Calculated properties

1. Al2S4Zn (Fd-3m): HSEsol volume 17.6 Å^3/atom [observed: volume = 17.88 Å³/atom (diffraction)]
2. AsCs4NbS3 (P1), (01-1) surface plane: r²SCAN+rVV10 depth of the valence band maximum below the vacuum level in semilocal DFT 2.90 eV, semilocal EA 0.90 eV
3. Br4S7W3 (P2_1/m): HSE06+D3 computed min. direct gap 2.56 eV, computed SOC-corrected band gap 2.40 eV, ρ_calc 5.32 g/cm3, energy relative to competing phases 66 meV per atom
4. Mo3N5 (Cmcm), (001) surface plane: DFT-r2SCAN (remark: on (001), O next to Mo, H to Mo and N) r2SCAN transition-state energy for H2O dissociation -0.14 eV
5. Cs2CaH2Cl2 (I4/mmm): r²SCAN+rVV10 volume 27.9 Å^3/atom
6. Ba6OS15Ti5 (C222_1): DFT-r2SCAN ρ_calc 4.08 g/cm3, energy relative to competing phases -7 meV per atom, cohesive energy of the solid 5.17 eV atom⁻¹
7. pyrochlore Hg2Nb2O7, (331) surface plane: DFT-r2SCAN (remark: may be polar) surface formation energy 1.02 J/m²
8. B3GaHf3Tl2 (P321): DFT-PBEsol computed electronic band gap 0.00 eV
9. MgNiH3 (Pm-3m): DFT-r2SCAN formation energy from the elements -0.19 eV atom⁻¹
10. N4PRb2V (F-43m): DFT-r2SCAN magnetization M 0.00 μB/atom
11. AlO9V3 (C2/c), (100) surface plane: DFT-r2SCAN surface formation energy 0.71 J/m²
12. CaO (P6_3/mmc), (20-21) surface plane: DFT-r2SCAN (remark: may be polar) surface formation energy 1.33 J/m² [observed: CaO (Fm-3m): mean surface energy = 1.3 J/m²]
13. α-ThSi2-type LaSi2, temperature: 1200: PET-MAD, by classical dynamics at 300 K linear thermal expansivity at 300 K by molecular dynamics using a universal machine-learned force field 17.3 10⁻⁶/K
14. Bi2C3Se2 (P-3m1): DFT-r2SCAN ρ_calc 6.47 g/cm3, energy relative to competing phases 98 meV per atom, cohesive energy of the solid 4.75 eV atom⁻¹, density of states at the Fermi level 0.51 per eV per atom
15. BeSe2Zn (Pmc2_1), (100) surface plane: DFT-r2SCAN surface formation energy 0.40 J/m²
16. BCuHf2Te2 (P3m1), (01-12) surface plane: DFT-r2SCAN surface formation energy 0.62 J/m²
17. AlCaHfLaO6 (Pc), (100) surface plane: DFT-r2SCAN surface formation energy 1.50 J/m²
18. α2-AlTi3: DFT-PBEsol B0 122 GPa [observed: bulk modulus = 113 GPa]
19. MoNa3O5 (P4/nmm): r²SCAN+U computed electronic band gap 1.68 eV
20. CrN5Ti4 (I4/mmm): DFT-r2SCAN magnetization M 0.23 μB/atom
21. rhombohedral In2S4Zn (R3m): r²SCAN+rVV10 formation energy from the elements -0.76 eV atom⁻¹
22. AuHf30SbC15TeBr28 (Cm), (001) surface: RPBE E_ads(H) from RPBE -0.49 eV
23. Cl15Li31MnO8S (P4mm): PBE0 (remark: the magnetic order is undecided) largest local moment 4.01 Bohr magnetons, magnetization 0.08 T
24. IrMnRuSi (F-43m): DFT-r2SCAN formation energy from the elements -0.58 eV atom⁻¹
25. Ge5Se6 (C2/m): r²SCAN+rVV10 formation energy from the elements -0.17 eV atom⁻¹
26. Ag3LaO4 (Pm-3n): DFT-r2SCAN magnetization M 0.00 μB/atom
27. AsSi3Ta2 (Cmcm): DFT-r2SCAN volume 15.5 Å^3/atom
28. BaCuSi (C2/m): DFT-r2SCAN magnetization M 0.00 μB/atom
29. Br3Ga2P (I-42d): DFT-HSE06 computed min. direct gap 3.09 eV
30. C15 Mo2Zr: DFT-r2SCAN computed electronic band gap 0.00 eV [observed: band gap = 0 eV (Laves, a metal, no gap)]
31. ScSi2Sm2 (P4/mbm): DFT-r2SCAN volume 23.3 Å^3/atom
32. Al2BaHfO6 (C2/c): DFT-r2SCAN volume 14.0 Å^3/atom